{"compound": "CuCd2GaSe4", "space_group": "I-42m", "method": "DFT (PBE)", "V/N [Å^3/atom]": 26.1}
{"compound": "InAl3O6", "space_group": "R3", "method": "DFT (PBE)", "ΔHf [eV per atom]": -2.56}
{"compound": "NbPtS2Se2", "space_group": "No. 156", "method": "rev-vdW-DF2", "minimum optical phonon frequency ω_min at the Γ point (imaginary modes negative) [cm⁻¹]": 31.59}
{"compound": "La6AlSn", "space_group": "No. 123", "method": "DFT (PBE)", "ΔHf [eV per atom]": -0.33}
{"compound": "calcite-type FeBO3", "method": "PBEsol+U", "remark": "not the ground state", "net magnetic moment μ [Bohr magnetons per atom]": 1.00}
{"compound": "chalcopyrite ZnSiAs2", "space_group": "I-42d", "system": "-3% biaxial strain in the (001) plane", "method": "PET-OMat-S (machine-learned potential)", "V/N [Å^3/atom]": 21.5}
{"compound": "LiAg2", "space_group": "No. 164", "method": "DFT (PBEsol)", "ΘD (elastic) [K]": 245.6}
{"compound": "Co2AgPd", "space_group": "No. 10", "system": "+0.5% uniaxial strain along [001]", "method": "DFT (PBEsol)", "D(E) averaged from about 0.2 eV below to about 0.2 eV above EF [states/eV per atom]": 1.199, "⟨vF⟩ [10⁵ m/s]": 2.754, "spin polarization near EF [%]": -74.82, "highest spin moment of any atom [Bohr magnetons]": 1.812, "E_strained − E_unstrained [meV per atom]": 0.176, "uniaxial tensile stress (negative in compression) [GPa]": 0.978}
{"compound": "cubic perovskite PbMoO3", "space_group": "Pm-3m", "method": "DFT (PBEsol)", "D(E) averaged from about 0.4 eV below to about 0.4 eV above EF [states/eV per atom]": 0.431, "GH [GPa]": 55.89, "modulus of elasticity (Hill average) [GPa]": 153.9, "C11 [GPa]": 353.4, "C12 [GPa]": 135.1, "C44 [GPa]": 34.45}
{"compound": "ordered Sn0.5Ge0.5O2", "space_group": "No. 14", "system": "+1.5% biaxial strain in the (100) plane", "method": "HSE06@PBE", "calculated direct band gap [eV]": 2.303}
{"compound": "Cd2BVO6", "space_group": "No. 146", "method": "PET-OMat-S (machine-learned potential)", "remark": "without LO-TO splitting", "highest-frequency Γ mode without LO–TO splitting [cm⁻¹]": 1070}
{"compound": "Cs2PdF6", "space_group": "No. 225", "method": "HSE06@PBE", "calculated direct band gap [eV]": 4.554}
{"compound": "WP", "space_group": "No. 187", "system": "at 10 GPa", "method": "DFT (PBE)", "a-axis length [Å]": 3.192, "lattice constant c [Å]": 3.191, "mass density [g/cc]": 12.67, "mean NN distance [Å]": 2.438, "average of the 6 shortest interatomic distances from the W site [Å]": 2.438, "measured": "WP (MnP-type, Pnma) at ambient pressure: density 12.3 g/cm³"}
{"compound": "GaSc3O6", "space_group": "R3", "method": "r2SCAN+rVV10", "remark": "doubtful", "hole effective mass mh* harmonically averaged over directions [m_e]": 1.591}
{"compound": "Cs4V2S5", "space_group": "No. 8", "system": "-2.4% biaxial strain in the (010) plane, other dimensions held", "method": "PET-OMat-S (machine-learned potential)", "E_strained − E_unstrained [meV per atom]": 3.460, "average in-plane stress (tensile positive) [GPa]": -0.524}
{"compound": "Cs2SiF6", "space_group": "No. 225", "system": "+2% uniaxial strain along [111]", "method": "DFT-LDA", "E_strained − E_unstrained [meV per atom]": 0.624, "uniaxial tensile stress (negative in compression) [GPa]": 0.510}
{"compound": "GaAlO3", "space_group": "No. 8", "system": "+2% biaxial strain in the (001) plane, other dimensions held", "method": "DFT (PBEsol)", "E_strained − E_unstrained [meV per atom]": 9.625, "average in-plane stress (tensile positive) [GPa]": 7.884}
{"compound": "ZnSn3O4", "space_group": "No. 99", "method": "DFT-LDA", "CBM effective mass [m_e]": 0.56}
{"compound": "PbZnS2", "space_group": "No. 156", "method": "rev-vdW-DF2", "CBM effective mass [m_e]": 0.42}
{"compound": "LaPb2NbO6", "space_group": "Amm2", "system": "+1.5% biaxial strain in the (001) plane", "method": "MACE-MPA-0+D3(BJ) (machine-learned potential)", "V/N [Å^3/atom]": 18.0}
{"compound": "B2 IrAl", "space_group": "Pm-3m", "method": "BLYP", "⟨vF⟩ [10⁵ m/s]": 3.942}
{"compound": "WSe2", "system": "two-dimensional crystal", "method": "r2SCAN meta-GGA", "minimum optical phonon frequency ω_min at the Γ point (imaginary modes negative) [cm⁻¹]": 173.4}
{"compound": "Zr3Si3N8", "space_group": "No. 166", "system": "+1% uniaxial strain along [11-20]", "method": "DFT (PBEsol)", "E_strained − E_unstrained [meV per atom]": 0.683, "uniaxial tensile stress (negative in compression) [GPa]": 2.017}
{"compound": "ordered CoGe0.5Si0.5", "space_group": "No. 123", "method": "DFT (PBE)", "V/N [Å^3/atom]": 11.8}
{"compound": "SmGd", "space_group": "No. 194", "method": "MACE-MPA-0 (machine-learned potential)", "GH [GPa]": 23.94, "modulus of elasticity (Hill average) [GPa]": 59.79, "C11 [GPa]": 73.82, "C12 [GPa]": 29.14, "C13 [GPa]": 18.01, "C33 [GPa]": 79.09}
{"compound": "WMo3S6Te2", "space_group": "No. 44", "system": "+3% biaxial strain in the (010) plane, other dimensions held", "method": "PET-OMAD-S+D3(BJ) (machine-learned potential)", "E_strained − E_unstrained [meV per atom]": 25.72, "average in-plane stress (tensile positive) [GPa]": 6.964}
{"compound": "ordered Cd0.2Hg0.8S", "space_group": "No. 160", "method": "MACE-MPA-0 (machine-learned potential)", "C44 [GPa]": 12.85}
{"compound": "Zn3InGaO6", "space_group": "R3m", "method": "WC", "CBM effective mass [m_e]": 0.18, "measured": "Zn3InGaO6 (R-3m): electron mass 0.2 m_e (Seebeck coefficient against carrier density)"}
{"compound": "D022 NbGa3", "method": "DFT (PBE)", "mass density [g/cc]": 7.782, "mean NN distance [Å]": 2.707, "a-axis length [Å]": 3.828, "lattice constant c [Å]": 8.800, "average of the 12 shortest interatomic distances from the Nb site [Å]": 2.846, "measured": "a = 3.78, c = 8.71 Å (D022)"}
{"compound": "YScGaN3", "space_group": "No. 44", "system": "at 10 GPa", "method": "DFT (PBEsol)", "hole effective mass mh* harmonically averaged over directions [m_e]": 0.457}
{"compound": "Ni4AgCuSn2", "space_group": "No. 166", "system": "+0.75% uniaxial strain along [0001]", "method": "AM05", "D(E) averaged from about 0.2 eV below to about 0.2 eV above EF [states/eV per atom]": 0.524}
{"compound": "BiSnSbS4", "system": "two-dimensional crystal", "method": "HSEsol", "remark": "doubtful", "E_vac − E_CBM [eV]": 5.15}